Simulation summary

Task: estimate the PET-OMat-S (machine-learned potential) result for Sn3As4 (#176).
Answer: formation energy 0.14 eV per atom

Q: What does r2SCAN give for SnSi3O8 (#115)?
A: The formation energy is -2.58 eV per atom.

Q: What does PBEsol+D3(BJ) give for In4P2AsSb (#160)?
A: The formation energy is -0.08 eV per atom.

Task: estimate the PBE result for a sheet of W2Mo2S5Se3.
Answer: formation energy -0.77 eV per atom

Q: What does PBE give for HfTi2NiSi4 (#6)?
A: The formation energy is -0.55 eV per atom.

Task: estimate the PBE+rVV10L result for CuSbF4 (#65).
Answer: formation energy -1.75 eV per atom

Q: What does PET-OMAD-S (machine-learned potential) give for In3P2As (#8) (Cm site ordering, fraction of unlike pairs = 44%)?
A: The formation energy is -0.19 eV per atom.

Task: estimate the PBE+U result for Na3Ni3CrO8 (R-3m).
Answer: formation energy -1.49 eV per atom

Q: What does r2SCAN give for In2Hf2O7 (#12) (remark: doubtful: it includes the strain energy of another functional's geometry)?
A: The formation energy is -2.81 eV per atom.

Task: estimate the PBEsol result for an ultrathin sheet of TiZrBi2Br2.
Answer: formation energy -0.63 eV per atom

As measured, InSb (F-43m) has a formation enthalpy of -30.5 kJ/mol.
Task: estimate the vdW-DF-C09 result for wurtzite InSb (P63mc) (started as wurtzite).
Answer: formation energy -0.03 eV per atom

Experimentally, CdS (P63mc) has a formation enthalpy of -0.839 eV/atom (single crystal, 298 K).
Task: estimate the revPBE+D3(BJ) result for wurtzite cadmium monosulfide (wurtzite starting geometry) (remark: doubtful: it includes the strain energy of another functional's geometry).
Answer: formation energy -0.68 eV per atom

Q: What does r2SCAN give for Sr2NbTiO6 (#123) (remark: doubtful: it includes the strain energy of another functional's geometry)?
A: The formation energy is -3.24 eV per atom.

Q: What does LDA give for Ni3Al4 (C2/m) (remark: doubtful: it includes the strain energy of another functional's geometry)?
A: The formation energy is -0.45 eV per atom.

As measured, ZrTiO4 (alloy, Pbcn) has a formation enthalpy of -2024 kJ/mol (298.15 K, oxide-melt solution calorimetry).
Q: What does PBE give for ZrTiO4 (zirconium titanate) (#65)?
A: The formation energy is -3.19 eV per atom.

Q: What does MACE-MPA-0 (machine-learned potential) give for PbTi2ZrO6 (#123)?
A: The formation energy is -2.54 eV per atom.

Task: estimate the PBEsol result for TaW2MoS8 (#25) (remark: doubtful: it includes the strain energy of another functional's geometry).
Answer: formation energy -0.98 eV per atom

Q: What does PBEsol give for RuRh (#12) (remark: doubtful: it includes the strain energy of another functional's geometry)?
A: The formation energy is 0.06 eV per atom.

Task: estimate the PBE result for Ni2Zn3Si (#227).
Answer: formation energy -0.33 eV per atom

Task: estimate the PET-OMat-S (machine-learned potential) result for Fe3CoPt8 (#10) (remark: not the ground state).
Answer: formation energy -0.21 eV per atom

Q: What does r2SCAN give for Ga2Al3 (#71) (remark: doubtful: it includes the strain energy of another functional's geometry)?
A: The formation energy is 0.07 eV per atom.

Task: estimate the PBE result for MgSnS2 (#99) (remark: doubtful: it includes the strain energy of another functional's geometry).
Answer: formation energy -0.67 eV per atom

Q: What does LDA give for InSbSTe2 (#160)?
A: The formation energy is -0.25 eV per atom.

Task: estimate the PBEsol result for SnTiC2 (R-3m).
Answer: formation energy 0.42 eV per atom

Task: estimate the TPSS result for Ba2TiPbO6 (#38) (remark: doubtful: it includes the strain energy of another functional's geometry).
Answer: formation energy -2.46 eV per atom

Task: estimate the rev-vdW-DF2 result for GeBi3SbSe7 (#156).
Answer: formation energy -0.35 eV per atom

Task: estimate the PBE result for YAu2Si2 (#139).
Answer: formation energy -0.57 eV per atom

Task: estimate the rev-vdW-DF2 result for MoSeTe (#187).
Answer: formation energy -0.44 eV per atom

Q: What does PBE+U give for Li2MnNiO4 (#74)?
A: The formation energy is -1.93 eV per atom.

Task: estimate the r2SCAN result for TaWRu (#38).
Answer: formation energy -0.08 eV per atom

Task: estimate the PET-MAD-S 1.6 (machine-learned potential) result for PbSi2CGe2 (#156).
Answer: formation energy 0.35 eV per atom

Task: estimate the PET-OMat-S (machine-learned potential) result for In2B3N3P2 (#8).
Answer: formation energy -0.08 eV per atom